At the r2SCAN level, α-Zn3P2 [P42/nmc] shows an energy of formation of -0.28 eV per atom. In experiments on Zn3P2 (P42/nmc), the formation enthalpy is -159 kJ/mol (298 K, relative to white phosphorus).
According to PBE0, PbO [P4/nmm] has an electronic permittivity of 4.89.
According to revTPSS, HoPt2 [Fd-3m] has a lattice constant a of 7.577 Å. In experiments on it, a = 7.586 Å (diffraction).
At the revPBE level, rocksalt barium telluride shows an energy of formation of -1.83 eV per atom. In the lab, it shows a formation enthalpy of -269.6 kJ/mol.
At the RPA level, indium vanadate [Cmcm] (based on the r2SCAN crystal structure) (remark: Reuss's bound; only a stand-in for this quantity) shows a bulk modulus of 83 GPa. When it is measured, the bulk modulus is 69 GPa (powder, synchrotron X-ray diffraction in a diamond-anvil cell).
At the BEEF-vdW level, CuMnO$_{2}$ [C2/m] shows an energy of formation of -1.29 eV per atom.
At the vdW-DF3-opt2 level, La$_{2}$ZrS$_{5}$ [Pnma] shows an energy of formation of -2.15 eV per atom.
At the PBE0 level, chromium(II) fluoride [P2$_{1}$/c] shows a spin moment of Cr of 3.12 μB. Measurements on CrF2 (P21/c) find an ordered moment of 3.96 μB (for Cr, 4.2 K).
According to B3LYP, lanthanum zirconate [Fd-3m] has a calculated band gap of 6.01 eV.
At the optB86b-vdW level, zinc disulfide [Pa-3] shows an energy of formation of -0.46 eV per atom.
At the AM05 level, ScAu$_{2}$ [I4/mmm] shows a lattice constant a of 3.504 Å and a lattice constant c of 8.697 Å. In experiments on it, a = 3.508, c = 8.725 Å (MoSi2 type).
At the r²SCAN-L level, thorium(IV) nitride [R-3m] shows an energy of formation of -1.80 eV per atom. Experimentally, it has a formation enthalpy of -1315 kJ/mol (298 K).
According to PBE, hexagonal Laves phase ScOs$_{2}$ has a net moment of 0.00 μB per atom.
At the vdW-DF3-opt2 level, Pd$_{2}$ZrIn [Fm-3m] shows an energy of formation of -0.72 eV per atom.
According to vdW-DF2, orthorhombic SiS2 [Ibam] has a volume of 26.5 Å³ per atom. Experimentally, it has a volume of 24.65 Å³/atom (diffraction).
At the MS2 level, TlHgCl$_{3}$ [Pnma] shows a lattice constant a of 9.350 Å, a lattice constant b of 4.401 Å and a lattice constant c of 13.982 Å. Experiment gives TlHgCl3 (Pnma) a = 9.16, b = 4.355, c = 14.04 Å (powder X-ray diffraction, on the paper's own axes).
According to B3LYP, NaCl-type samarium monosulfide (explicit 4f valence electrons) has a bulk modulus of 47 GPa. When SmS (Fm-3m) is measured, the bulk modulus is 47 GPa (cubic).
At the PBE level, α-cobalt [P6$_{3}$/mmc] shows an elastic constant C33 of 410 GPa, an elastic constant C44 of 95.6 GPa and an elastic constant C66 of 95.5 GPa. Measurements on it find a C33 of 358.1 GPa (single crystal, 300 K), a C44 of 75.5 GPa (hcp, single crystal, 298 K) and a C66 of 71 GPa (hcp, 298 K).
According to r²SCAN+D4, YAu$_{3}$ [Pmmn] has an energy of formation of -0.76 eV per atom.
According to HSE06 with spin-orbit coupling, Cs$_{2}$CdGe$_{3}$S$_{8}$ [P2$_{1}$2$_{1}$2$_{1}$] (structure relaxed with r2SCAN+rVV10) has a calculated band gap of 3.41 eV. Measurements on Cs2CdGe3S8 (P212121) find a band gap of 3.38 eV (orthorhombic).
At the r²SCAN0 level, cubic double perovskite barium zinc tungstate shows a lattice constant a of 8.084 Å. Experimentally, it has a = 8.118 Å (powder XRD).
At the r2SCAN level, orthorhombic CuFe$_{2}$S$_{3}$ shows a cohesive energy of 4.24 eV per atom.
According to BEEF-vdW, rocksalt europium telluride has a bulk modulus of 29 GPa. In the lab, EuTe (Fm-3m) shows a bulk modulus of 40 GPa.
At the LDA level, body-centered cubic potassium shows a volume of 64.1 Å³ per atom. Experiment gives K (Im-3m) a volume of 75.62 Å³/atom (diffraction).